C6H6N6S (P21/c): calculated and measured properties

Volume: lab: 11.02 Å³/atom (299 K, diffraction) | calculated: r²SCAN+rVV10 10.3 Å³/atom